TiHf3 (P4/mmm)
functional: LDA
volume: 19.4 Å^3/atom

hexagonal diamond Si
functional: Tersoff (force field)
volume: 20.0 Å^3/atom
experimental value: Si (Fd-3m): volume 20.02 Å³/atom (298 K, diffraction)

VHfLi2 (Pmmm)
functional: GGA-PBEsol
volume: 16.5 Å^3/atom

Zr2Hf2CN3 (Cm), 4 + 4 superlattice
functional: vdW-DF-cx
volume: 12.0 Å^3/atom